How well do first-principles methods describe Pr2(HPO3)3·H2O (P21/c)?

### Volume
| source | value | notes |
|---|---|---|
| expt. | 11.94 Å³/atom | diffraction |
| expt. | 11.87 Å³/atom | diffraction |
| r2SCAN | 12.09 Å³/atom | calculated |